Calculated properties

[a learned potential, harmonic, on a structure that the potential relaxed and DFT didn't] Ga₂MoO₆ (P4₂/mnm): MLIP-predicted lowest ω_opt(Γ) (< 0 if imaginary) = -59 cm⁻¹, MLIP highest zone-center phonon frequency without the non-analytical correction = 859 cm⁻¹, minimum phonon frequency over cell-doubling q-points with a machine-learned interatomic potential (negative values denote imaginary frequencies) = -70 cm⁻¹, largest imaginary phonon frequency from a machine-learning potential (given as negative, 0 if none) = -70 cm⁻¹, highest phonon frequency from a machine-learned interatomic potential = 859 cm⁻¹
[LDA] lacunar spinel GaMo₄S₈ (F4̄3m): 58.4 nm reflectivity calculated with time-dependent DFT = 23.5 %, 30.4 nm reflectivity calculated with time-dependent DFT = 0.64 %, absorption length at 58.4 nm (TDDFT) = 9.2 nm, absorption length at 30.4 nm (TDDFT) = 16.0 nm
[r²SCAN] Al₄Co₂Mn (I4/mmm): E_f = -0.41 eV/atom
[HSE06] FPSrZn (P4/nmm): E_f = -2.03 eV/atom
[r²SCAN+rVV10] NaSn₄Te₅ (Immm): theoretical density = 6.09 g/cc, energy above the lowest-energy combination of other phases = -5 meV per atom, energy of cohesion = 3.17 eV/atom, electronic density of states at the Fermi level N(E_F) = 0.38 per eV per atom
[r²SCAN+U] MgMn₅O₈ (I4̄m2) (remark: without scattering by spins): lattice thermal conductivity along the a axis at 300 K from the Boltzmann transport equation with r2SCAN+U = 16.17 W/(m K), lattice contribution to the thermal conductivity along b at 300 K (Peierls–Boltzmann equation, r2SCAN with a Hubbard U correction) = 16.17 W/(m K), c-axis lattice thermal conductivity at 300 K from the Boltzmann transport equation with r2SCAN+U = 9.00 W/(m K), lattice thermal conductivity along the most conductive direction at 300 K (BTE, r2SCAN+U) = 16.17 W/(m K), κ_l,avg (300 K, isotopically pure, BTE, r²SCAN+U) = 13.80 W/(m K)
[Meep, on r²SCAN] KNi₄P₂ (Cmmm): wire-grid polarisation extinction ratio for 365 nm light = 18.8 dB, wire-grid transmission for the passed polarisation at 365 nm = 63 %
[r²SCAN] (112) CsF₃MoO₂ surface (Imma): surface formation energy = 0.19 J/m2
[HSE06] CuZn2GaS4 (I-42m): largest principal value of the lattice thermal conductivity tensor at 300 K (HSE06, phonon BTE) = 15.50 W/(m K)
[r²SCAN+U] InMnO₅Si (Pnnm): bulk modulus B = 105 GPa
[isotropic Eliashberg theory in r²SCAN] Ge₃Nb₂Ti₃ (P6₃/mcm): superconducting T_c within the isotropic approximation to Eliashberg theory = 0.5 K
[r²SCAN, harmonic] Ag₂P₃ (C2/m): r2SCAN frequency of the lowest optical mode at Γ (negative values denote imaginary frequencies) = 38 cm⁻¹, largest vibrational wavenumber at the Brillouin-zone centre (r2SCAN, LO shift omitted) = 468 cm⁻¹, r2SCAN minimum phonon frequency ω_min over cell-doubling modes (< 0 if imaginary) = -4 cm⁻¹, phonon cutoff frequency from r2SCAN = 474 cm⁻¹
[r²SCAN] Sc2Te3 (R-3c): bulk modulus B = 52 GPa
[r²SCAN, with HSE06's ε∞] Ca11Fe2N10 (Cm): maximum thickness-extensional electromechanical coupling k_t² = 6.5 %, g_33,max = 89.0 mV m/N, max. thickness-shear k² = 4.4 %
[r²SCAN] MoSc₂ (Cmcm): square root of the Fermi-surface average of v_F² = 2.00 10⁵ m/s, Drude plasma frequency for E ∥ a = 1.81 eV, plasma frequency along the b axis = 2.61 eV, ħω_p,c = 2.41 eV
[r²SCAN] Fe₅Ir₃ (Cmmm): calculated band gap E_g = 0.00 eV
[r²SCAN] Cu₂MgSe₃SiTe (Cm): r2SCAN electronic dielectric constant = 7.74
[an independent-particle absorption spectrum (r²SCAN, shifted to HSE06's gap)] Ge₂O₅Sr (Pbam): calculated blueshift of the optical absorption onset from the electronic band gap = 0.28 eV, birefringence at a wavelength of 589 nm = 0.071, refractive index n (λ = 589 nm) = 1.89
[Boltzmann equation in r²SCAN, with S's mass set to 139] SV (P6₃/mmc), temperature: 300, mass of: S, mass: 139.0 (remark: without scattering by spins): orientation-averaged phonon thermal conductivity at 300 K from the Boltzmann transport equation using r²SCAN and a modified mass for one element = 18.07 W/(m K), lattice thermal conductivity along the most conductive direction at 300 K (BTE, r2SCAN, atomic mass of one element changed) = 23.82 W/(m K), lattice thermal conductivity along the least conductive direction at 300 K (BTE, r2SCAN, one element's atomic mass modified) = 14.79 W/(m K), κ_L,max/κ_L,min at 300 K (r²SCAN, BTE, mass of one element modified) = 1.61, isotopically pure average lattice thermal conductivity at 300 K (r2SCAN, BTE, one element's mass changed) = 18.62 W/(m K), lattice thermal conductivity along the a axis at 300 K from the Boltzmann transport equation in r2SCAN with the atomic mass of one element changed = 14.79 W/(m K)
[HSE06+D3] CdInPS (R3m): E_f = -0.51 eV/atom
[r²SCAN] La4Pb2O (I4/mmm): net spin moment = 0.22 μB per atom
[r²SCAN] Sc2Si3 (Fdd2), (101) surface: surface formation energy = 1.27 J/m2
[PBEsol, quasi-harmonic to first order] C15 CaNi2 (Fd-3m): direction-averaged linear CTE at 300 K from PBEsol = 13.64 ppm/°C, average linear thermal expansion coefficient from 300 to 1000 K calculated with PBEsol = 14.5 ppm/°C, PBEsol Grüneisen parameter γ at 300 K = 1.56, α_V B_T (300 K, PBEsol) = 4.20 MPa/K
[r²SCAN] Ga₃Ni₄Si (R3): square root of the Fermi-surface average of v_F² = 5.81 10⁵ m/s, Drude plasma frequency for E ∥ a = 4.15 eV, plasma frequency along the b axis = 4.15 eV, ħω_p,c = 4.29 eV
[Boltzmann equation in PBEsol] ordered Sn₀.₈₇₅Ge₀.₁₂₅O₂ (Immm), temperature: 300: directionally averaged lattice thermal conductivity κ_l at 300 K from the phonon BTE with PBEsol force constants = 22.13 W/(m K), smallest principal value of the PBEsol BTE lattice thermal conductivity tensor at 300 K = 20.16 W/(m K), lattice thermal conductivity anisotropy κ_max/κ_min at 300 K (PBEsol, BTE) = 1.23, PBEsol-BTE average phonon linewidth normalized by frequency at 300 K = 0.97 %
[HSE06] Ag₂BaSe₄Si (I4̄2m): calculated smallest direct gap = 1.84 eV
[r²SCAN+U] Ba2SrCoV2F14 (C2/c): shear modulus μ = 26 GPa, tensile modulus = 68 GPa
[r²SCAN] (213̄0) Al₄C₃ surface (P6₃mc): surface formation energy = 1.93 J/m2
[phonons at Γ and the response to a field (r²SCAN+rVV10)] GeSiS4 (I-4): static relative permittivity supplied to AMSET = 7.8, effective polar phonon frequency in energy units = 41 meV
[r²SCAN+rVV10] Tl2Sb3Te6 (C2/m): current spin polarization (I_maj − I_min)/(I_maj + I_min) = 0.00 %, square root of the Fermi-surface average of v_F² = 4.12 10⁵ m/s, smallest principal plasma frequency = 2.41 eV, ρλ figure of merit = 32.4 10⁻¹⁶ Ω m², best-axis ρλ product = 28.2 10⁻¹⁶ Ω m², ρλ along the worst axis = 37.3 10⁻¹⁶ Ω m²
[r²SCAN] Ag6Zn7 (I4/mmm): shear modulus μ = 27 GPa, tensile modulus = 74 GPa
[HSE06] HfO₄Si (I4₁/amd): static ε_r = 11.3; vs measured: static permittivity 9.71 (powder, LCR meter at 1 MHz)